Calculated properties

As measured, Li2AuSn (F-43m) has a volume of 16.68 Å³/atom (diffraction). Within optB88-vdW, cubic Li₂AuSn (F4̄3m) is found to have a mean atomic volume of 17.7 Å³ per atom. Within LDA, MgZnAsBr (R3m) is found to have a mean atomic volume of 26.5 Å³ per atom.